How well do first-principles methods describe C6H9Cl3O3 (P21)?

Volume. Calculations give 11.43 Å³/atom with r²SCAN+rVV10. Measurements give 11.90 Å³/atom (123 K, diffraction).